Calculated properties

MACE-MPA-0 (machine-learned potential) gives CuAlCr4S8 (F-43m) (-0.5% biaxial strain in the (111) plane) an average volume per atom of 17.5 A^3/atom.
r2SCAN+rVV10 gives ordered Mg<sub>0.5</sub>Zn<sub>0.5</sub>O (Pmn2<sub>1</sub>, orthorhombic) (-1.6% uniaxial strain along [001]) an average volume per atom of 11.7 A^3/atom.
DFT (PBEsol) gives CdAl2HfO6 (P-3m1) an average volume per atom of 11.2 A^3/atom.
DFT (PBEsol) gives Ti<sub>2</sub>WMoAl<sub>12</sub> (P4/mmm, tetragonal) an average volume per atom of 15.1 A^3/atom.
DFT (PBE) predicts that Ag2TeO3 (C2/m) has an average volume per atom of 20.4 A^3/atom. Measurements on Ag2TeO3 (P21/c) find a volume of 15.13 Å³/atom (diffraction).
EAM (force field) predicts that Ni2AgCu3 (Pm) has an average volume per atom of 12.7 A^3/atom.
MACE-MPA-0+D3(BJ) (machine-learned potential) gives layered lithium cobalt oxide (R-3m, rhombohedral) an average volume per atom of 8.3 A^3/atom. In the lab, LiCoO2 (R-3m) shows a volume of 8.06 Å³/atom (diffraction).
DFT (PBEsol) gives α-ZnP2 (P43212) an average volume per atom of 19.3 A^3/atom. In the lab, ZnP2 (P43212) shows a volume of 19.99 Å³/atom (diffraction).
DFT-LDA predicts that La2PbSnO6 (R-3) has an average volume per atom of 15.3 A^3/atom.
PET-OMat-S (machine-learned potential) gives GaAlNAs (P3m1, trigonal) (-0.75% uniaxial strain along [0001]) an average volume per atom of 16.5 A^3/atom.
LAK gives indium monotelluride (InTe) (I4/mcm, tetragonal) an average volume per atom of 37.4 A^3/atom. When InTe (Fm-3m) is measured, the volume is 29.22 Å³/atom (diffraction).
optB88-vdW predicts that SnPb<sub>3</sub>Te<sub>4</sub> (R3m, rhombohedral) has an average volume per atom of 36.6 A^3/atom.
DFT (PBE) predicts that PbMg<sub>3</sub>Se<sub>2</sub>Te<sub>2</sub> (Pm, monoclinic) has an average volume per atom of 33.1 A^3/atom.
DFT (PBE) predicts that L12 MnPt3 (Pm-3m) (at 3 GPa) has an average volume per atom of 14.9 A^3/atom. When MnPt3 (Pm-3m) at ambient pressure is measured, the volume is 14.83 Å³/atom (diffraction).
GFN1-xTB (tight binding) predicts that Nb3MoS7Se (P3m1) (remark: doubtful: it relaxed to a cell whose proportions differ from the given one's by over 8%) has an average volume per atom of 16.7 A^3/atom.
vdW-DF-cx predicts that Li<sub>2</sub>TiWO<sub>6</sub> (R3, rhombohedral) has an average volume per atom of 10.1 A^3/atom.
DFT (PBEsol) predicts that InAlAs2 (P3m1) has an average volume per atom of 25.4 A^3/atom.
DFT (r2SCAN) predicts that cubic CsPbBr3 (Pm-3m) (+1.6% uniaxial strain along [111]) has an average volume per atom of 42.1 A^3/atom. Measurements on unstrained CsPbBr3 (Pm-3m) find a volume of 40.45 Å³/atom (diffraction).
PBE+U gives NaCuFeF6 (P321) an average volume per atom of 13.0 A^3/atom.
DFT-LDA predicts that GeSi3O8 (C2/m) has an average volume per atom of 8.1 A^3/atom.
PBE+D3(BJ) predicts that GeGa4Te7 (P-3m1) has an average volume per atom of 25.9 A^3/atom.
PET-MAD-S 1.6 (machine-learned potential) predicts that Ti<sub>3</sub>NiSi<sub>4</sub> (Pmc2<sub>1</sub>, orthorhombic) (-1% biaxial strain in the (001) plane) has an average volume per atom of 14.1 A^3/atom.
PBE+D4+SOC gives ordered Cd<sub>0.5</sub>Zn<sub>0.5</sub>Se (P-4m2, tetragonal) an average volume per atom of 25.5 A^3/atom.
MEAM (force field) predicts that silicon carbide (SiC) (Pmm2, orthorhombic) has an average volume per atom of 10.6 A^3/atom. When SiC (R3m) is measured, the volume is 10.35 Å³/atom (diffraction).
GFN1-xTB (tight binding) predicts that ordered Ge<sub>0.375</sub>Si<sub>0.625</sub> (Cmm2, orthorhombic) has an average volume per atom of 22.8 A^3/atom.
SevenNet-l3i5 (machine-learned potential) gives rutile-type chromium dioxide (remark: not the ground state) an average volume per atom of 10.0 A^3/atom. In the lab, CrO2 (P42/mnm) shows a volume of 9.50 Å³/atom (diffraction).
DFT (PBE) gives Dy<sub>4</sub>Ni<sub>9</sub>Ge<sub>2</sub>Si<sub>3</sub> (R-3m, rhombohedral) an average volume per atom of 14.8 A^3/atom.
MACE-MPA-0 (machine-learned potential) gives Cd<sub>3</sub>MnAs<sub>2</sub>I<sub>2</sub> (P3m1, trigonal) an average volume per atom of 33.8 A^3/atom.
SevenNet-l3i5+D3(BJ) (machine-learned potential) gives MgCd<sub>3</sub>Zn<sub>2</sub>Te<sub>6</sub> (P3m1, trigonal) (+2% biaxial strain in the (0001) plane) an average volume per atom of 33.1 A^3/atom.
rVV10 predicts that Pb<sub>2</sub>SeCTe<sub>5</sub> (P3m1, trigonal) has an average volume per atom of 30.2 A^3/atom.
DFT (PBE) predicts that Hf<sub>2</sub>ZrO<sub>6</sub> (P-3m1, trigonal) has an average volume per atom of 11.0 A^3/atom.
PET-OMat-S (machine-learned potential) predicts that Hf<sub>2</sub>Zr<sub>2</sub>N<sub>3</sub> (R3m, rhombohedral) (+1.6% biaxial strain in the (0001) plane) has an average volume per atom of 13.9 A^3/atom.